Calculated properties

At the r²SCAN+rVV10 level, triclinic Bi4Ta3IO16 in P1 shows a ΔHf of -2.03 eV atom⁻¹. At the r²SCAN level, the (101) surface of L10 NiPt in P4/mmm (slab: large) shows an oxygen adsorption energy calculated with the r²SCAN functional of 0.62 eV. According to r²SCAN+rVV10, Bi2GeTe4 in R-3m has a shear elastic modulus of 22 GPa and an E of 54 GPa. At the r²SCAN level, the (001) face of tetragonal RbTa9C9 in P4/mmm shows a surface energy of 0.58 J m⁻². According to r²SCAN, orthorhombic Mo2AlB2 in Pmmn has a shear elastic modulus of 176 GPa and an E of 429 GPa. According to r²SCAN, trigonal NiTh5O8 in P-3m1 has a ΔHf of -3.54 eV atom⁻¹. At the r²SCAN level, orthorhombic ordered Sr0.5Ca0.5Er3Ir7Si7 in Pmm2 shows a crystallographic density Dx of 11.53 g cm⁻³, an energy above the convex hull of competing phases of 32 meV atom⁻¹ and a N(EF) of 0.34 per eV per atom. According to r²SCAN, Sc12Co6Sn in Im-3 has a ΔHf of -0.26 eV atom⁻¹. According to r²SCAN, the (10-13) face of hexagonal YHfB4 in P6/mmm has a surface energy of 2.67 J m⁻². According to HSE, orthoenstatite magnesium metasilicate has a theoretical Eg of 6.77 eV. Experiment gives it a band gap of 8.8 eV (enstatite, 300 K, normal-incidence specular reflectance). At the r²SCAN level, hexagonal LaTa2Ru3 in P6/mmm shows a ΔHf of -0.28 eV atom⁻¹. At the r²SCAN+rVV10 level, Sn2Ta2O7 in Fd-3m shows an atomic volume of 13.5 Å³/atom. When Sn2Ta2O7 (Fd-3m) is measured, the volume is 13.04 Å³/atom (diffraction). At the the study of a defect (r²SCAN+rVV10, against HSE06's band edges) level, an interstitial H atom (H_i) in rhombohedral InMo3Re3Te6Se2 in R3 shows an E_f(defect) at EF = (EV + EC)/2 for the most favorable chemical potentials of 1.63 eV. According to r²SCAN, orthorhombic K2Sr2NiAs2S2 in Cmcm has an atomic volume of 29.4 Å³/atom. According to HSE, Ca3Y2S6 in C2/m has a theoretical Eg of 3.05 eV. According to r²SCAN+rVV10, the (102) face of monoclinic ordered NiGe0.75Si0.25 in P2_1/m (spin-unpolarized) has a surface energy of 1.88 J m⁻². At the GGA-PBEsol level, hexagonal KAu5 in P6/mmm shows a theoretical Eg of 0.00 eV. According to r²SCAN, LiBeGa3As4 in I222 has a hydrogenic donor binding energy of 14.8 meV, an effective Bohr radius of a hydrogenic donor of 35.6 Å and a total (electronic + ionic) dielectric constant ε0 for screening of a point charge of 13.5. According to r²SCAN, the (107) face of tetragonal Lu4Pd3 in I4/mmm has a surface energy of 1.17 J m⁻². At the r²SCAN+rVV10 level, rhombohedral PbTa2S4 in R32 shows a total magnetic moment per atom of 0.00 μB per atom. At the r²SCAN level, the (010) surface of Zn2ScTi2NbO10 in Pbcm shows a surface energy of 0.88 J m⁻². According to r²SCAN, Li2CaO2 in Pnma has a crystallographic density Dx of 2.87 g cm⁻³, an energy above the convex hull of competing phases of 124 meV atom⁻¹ and an atomization energy per atom of 4.53 eV atom⁻¹. At the r²SCAN level, tetragonal CsIr2B2 in I4/mmm shows a crystallographic density Dx of 8.65 g cm⁻³, an energy above the convex hull of competing phases of -93 meV atom⁻¹, an atomization energy per atom of 5.76 eV atom⁻¹ and a N(EF) of 0.26 per eV per atom. According to r²SCAN, hexagonal Ba2Mg4Ge3 in P-62m has a bulk modulus of 43 GPa. According to r²SCAN+rVV10, tetragonal NaLiSnWN4 in I-4 has an atomic volume of 13.8 Å³/atom. According to r²SCAN+rVV10, the (131) face of orthorhombic LaMoB4 in Cmmm has a surface energy of 2.37 J m⁻². According to optB86b-vdW, triclinic Ru11HIO47 in P1 has a total magnetic moment per atom of 0.00 μB per atom. At the r²SCAN level, the (0001) face of trigonal Rh7PdZn6Te in P3m1 (remark: on the second side of (0001), with the saddle 0.74 eV below the gas) shows a r²SCAN barrier height Eb for dissociative chemisorption of gaseous H2 of 0 eV. At the r²SCAN+rVV10 level, the (01-15) surface of CaSiTe3 in R-3 shows a workfunction of 5.37 eV. According to DD-r²SCANH with spin-orbit coupling, triclinic Sb2AsI9Br6Cl18 in P-1 has a theoretical Eg of 1.76 eV. According to DD-RSH-CAM with spin-orbit coupling, tetragonal ordered Cd0.5Zn0.5SiP2 in I-4 has a theoretical Eg of 2.18 eV. At the r²SCAN level, rhombohedral Zr8OsW15O64 in R3 (remark: the magnetic order is undecided) shows a total magnetic moment per atom of 0.02 μB per atom.